{"compound": "TiO2 (titanium(IV) oxide)", "space_group": "Fd-3m", "observed": "TiO2 (rutile, P42/mnm): density = 4.25 g/cm³ (synthetic)", "method": "PBEsol", "ρ [g/cm3]": 1.822, "avg. NN distance rNN [Å]": 1.808, "lattice parameter a [Å]": 8.350, "mean distance between the titanium site and the 4 closest atoms [Å]": 1.808}
{"compound": "ordered In0.5Ga0.5Sb", "space_group": "P3m1", "system": "-4.5% axial strain along [0001] at fixed cross-section", "method": "PBEsol", "avg. NN distance rNN [Å]": 2.652, "shortest bond length from Sb to its first coordination sphere [Å]": 2.599, "maximum first-shell bond length around antimony [Å]": 2.753}
{"compound": "In3NAsSb", "space_group": "P3m1", "system": "at 1 GPa", "method": "r²SCAN", "density of states N(E) averaged over approximately EF ± 0.4 eV [states/eV per atom]": 0.122}
{"compound": "ordered In0.75Ga0.25P", "space_group": "R3m", "system": "-2.4% equibiaxial strain in (0001)", "method": "PBEsol+D3(BJ)", "effective mass of electrons [mₑ]": 0.09}
{"compound": "SiO2", "space_group": "Pna21", "system": "+2.4% uniaxial strain along [001]", "observed": "unstrained SiO2 (P3221): volume = 13.03 Å³/atom (diffraction)", "method": "PET-OMAD-S (machine-learned potential)", "V/N [Å^3/atom]": 15}
{"compound": "intermetallic TiTaAl2", "space_group": "I4/mmm", "method": "PBEsol", "V/N [Å^3/atom]": 16}
{"compound": "ordered Si0.5Ge0.5", "space_group": "I-4m2", "system": "-2.4% equibiaxial strain in (001), other strain components zero", "method": "PBEsol", "lowest optical phonon frequency at Γ (imaginary shown as negative) [cm-1]": 68.71}
{"compound": "InAlO3", "space_group": "R3m", "system": "-2% biaxial strain in the (11-20) plane", "method": "AM05", "remark": "doubtful", "hole eff. mass (directional harmonic avg.) [mₑ]": 1.601}
{"compound": "intermetallic Fe2CoPd", "space_group": "P4/mmm", "system": "-0.8% [100] uniaxial strain", "method": "PBE", "unit-cell edge length c [Å]": 6.774, "ρ [g/cm3]": 9.089, "avg. NN distance rNN [Å]": 2.515, "shortest bond length from Fe to its first coordination sphere [Å]": 2.456, "maximum first-shell bond length around iron [Å]": 3.030, "mean lateral strain ε_lat [%]": 0.257}
{"compound": "V5B2Si T2 phase", "system": "+2% [001] uniaxial strain", "method": "MACE-MPA-0 (machine-learned potential)", "total energy per atom referenced to zero strain [meV/atom]": 4.422, "σ (uniaxial, tension positive) [GPa]": 6.124}
{"compound": "wurtzite gallium monophosphide", "space_group": "P63mc", "observed": "GaP (P63mc): band gap = 2.19 eV (nanostructure, film, 10 K, photoluminescence excitation)", "method": "r²SCAN+D3(BJ)-ATM", "theoretical band-gap energy [eV]": 1.8}
{"compound": "NiAs-type nickel bismuthide", "system": "-2% [0001] uniaxial strain", "observed": "unstrained NiBi (B8_1, P63/mmc): band gap = 0 eV (a metal, no gap)", "method": "r²SCAN+SOC", "theoretical band-gap energy [eV]": 0.0}
{"compound": "ordered RuGe0.25Si0.75", "space_group": "R3", "system": "+2.4% axial strain along [0001] at fixed cross-section", "method": "LDA", "remark": "doubtful: the gap is so narrow that the bands may be crossed or inverted", "theoretical smallest direct gap [eV]": 0.215}
{"compound": "RbCl", "space_group": "Pm-3m", "system": "+1% biaxial strain in the (110) plane", "method": "GLLB-SC", "remark": "doubtful", "hole eff. mass (directional harmonic avg.) [mₑ]": 1.782}
{"compound": "CuIn2AsS2", "space_group": "I-4m2", "method": "PET-MAD-S 1.6 (machine-learned potential)", "compression modulus [GPa]": 64}
{"compound": "alpha-BaSnP2O8", "observed": "optical gap = 3.65 eV (UV absorption edge, UV-Vis absorption)", "method": "HSE06", "theoretical band-gap energy [eV]": 5.5}